Computed values

| Crystal | Space group | Case | experimental value | Theory | Result |
|---|---|---|---|---|---|
| Sr₂LaMn₂FeO₉ | P3̄c1 | - | - | r²SCAN+U | shear modulus 90 GPa; Young's modulus 233 GPa |
| Ra₂Fe₃O₆(O₂) | I4̄2m | - | - | hybrid DFT (HSE06) | calculated band gap 3.05 eV |
| HfSbSiSe₆ | P1̄ | - | - | HSE06+D3 | magnetic moment 0.00 μB/atom |
| Cr₅PdGa₆ | Immm | (1 2 1)-oriented surface | - | DFT (r2SCAN) | surface energy 1.26 J/m2 |
| Fe₃Sn₇ | Im3̄m | - | - | DFT (r2SCAN) | formation energy 0.23 eV/atom |
| Zn₇FeScO₁₀ | R3m | start: HSE06 | - | DFT (HSE06) | band gap of the HSE06 run from which G0W0 starts 2.82 eV |
| Al₇C | R3̄m | - | - | DFT (r2SCAN) | magnetic moment 0.00 μB/atom |
| Ti10In9Ge10 | P21 | - | - | DFT (r2SCAN) | volume 20.0 Å³/atom |
| SrMg₂H₆ | P4/mmm | - | - | DFT (r2SCAN) | bulk modulus 44 GPa |
| Cu₄FeS₄ | I4̄2m | (1 1 2)-oriented surface | - | DFT (r2SCAN) | surface energy 0.51 J/m2 |
| Cd3OsO6 | Ia-3 | - | - | DFT (r2SCAN) | largest atomic moment 0.96 μB; magnetisation 0.18 T; size of the spin polarisation at Fermi level 100 %; lead of parallel spins over the best other order 29.5 meV per magnetic atom |
| In₃WN₅ | P1̄ | - | - | DFT (r2SCAN) | magnetic moment 0.00 μB/atom |
| YScO3 | P63cm | - | - | DFT (r2SCAN) | formation energy -3.84 eV/atom |
| Zn₂Ge₅(NH₂)₄S₁₀ | I4̄ | - | - | hybrid DFT (HSE06) | volume 31.5 Å³/atom |
| MgAlNbWN4 | P3m1 | - | - | DFT (r2SCAN) | volume 10.2 Å³/atom |
| PtAlSi | F4̄3m | - | - | DFT (r2SCAN) | shear modulus 42 GPa; Young's modulus 117 GPa |
| LiMgMn₂Ge₂ | P4mm | - | - | DFT (r2SCAN) | formation energy -0.28 eV/atom |
| Cu₄ZnMn₂O₈Te | C2/m | - | - | r²SCAN+U | density 5.56 g/cm³; energy above competing phases 73 meV/atom |
| TaMnFe₂OsGe | Cmc2₁ | - | - | r²SCAN+rVV10 | calculated band gap 0.00 eV |
| Cs₂PtI₄Cl₂ | C2/m | - | - | the RPA on the volume (on r²SCAN's orbitals) | volume by the RPA 38.02 Å³ per atom |
| Ba₂Al₂Se₅ | P2₁/c | - | - | DFT (r2SCAN) | volume 29.9 Å³/atom |
| BiGaO3 | Pm-3m | - | - | DFT (r2SCAN) | formation energy -1.48 eV/atom |
| HfWO₄ | P1̄ | non-spin-polarized | - | DFT (r2SCAN) | bulk modulus 219 GPa |
| RbFeO₂ | P4₂/ncm | - | RbFeO2 (Pbca): ordered moment 3.925 μB (for Fe, neutron powder diffraction) | r²SCAN+U | largest atomic moment 3.67 μB; magnetisation 0.00 T; lead of parallel spins over the best other order -311.5 meV per magnetic atom |